Formula; Space group; System; Theory; Remark; Result; expt.
Ge5Si9; Cm; -; PET-MAD-S 1.6 (machine-learned potential); -; lowest Γ-point phonon frequency excluding acoustic modes (imaginary reported as negative) 84.18 cm^-1; -
FeMnLa2O6; R-3, rhombohedral; ε_[0001] = -1%, uniaxial; PET-OMat-S (machine-learned potential); not the ground state; volume 12 Å³/atom; -
Sr2HfZrO6; P4/mmm; -; GW (G₀W₀@PBE); -; calculated energy gap 5.0 eV; -
RbN2; I4/mmm, tetragonal; biaxial ε_∥ = +0.75%, (100) plane; r²SCAN; -; "density of states within about 0.2 eV of the Fermi energy 0.668 states/eV per atom; mean carrier speed at the Fermi energy 3.268 10⁵ m/s; strain energy E_s 0.231 meV atom⁻¹; average in-plane normal stress (+ tensile, − compressive) 0.302 GPa"; -
Ag3InO2; R-3m, rhombohedral; -; r2SCAN+D3(BJ)-ATM; -; E_f -0.2 eV/atom; -
AlBNP; P-6m2, hexagonal; under 1 GPa pressure; PBE+D3(BJ); -; "unit-cell parameter a 3.155 Å; unit-cell edge length c 6.684 Å; ρ_calc 2.386 g/cm3; ⟨d_NN⟩ 1.821 Å"; -
MoWS6; P4mm, tetragonal; -; r²SCAN; -; "ρ_calc 3.261 g/cm3; ⟨d_NN⟩ 2.209 Å; unit-cell parameter a 6.331 Å; unit-cell edge length c 5.998 Å; d_avg (S site to first-shell neighbours) 2.275 Å"; -
PtZrS2Se2; P3m1, trigonal; -; HSE06@PBE; -; calculated E_g^dir 2.007 eV; -
FePt2Ni2; Imm2; -; GGA-PBEsol; -; "density of states within about 0.2 eV of the Fermi energy 1.138 states/eV per atom; spin polarization around the Fermi energy -54.88 %; maximum site-projected spin moment 2.863 μ_B"; -
cubic GaN; -; -; optB88-vdW; without LO-TO splitting; highest-frequency Γ mode without LO–TO splitting 528 cm^-1; highest zone-centre phonon = 552 cm⁻¹
SnSi5C6; Cm, monoclinic; biaxial ε_∥ = -1%, (001) plane; SevenNet-l3i5 (machine-learned potential); -; volume 11 Å³/atom; -
Zn2CdMgO4; Amm2, orthorhombic; ε_[010] = +0.75%, uniaxial; r2SCAN+D3(BJ); -; calculated energy gap 1.2 eV; -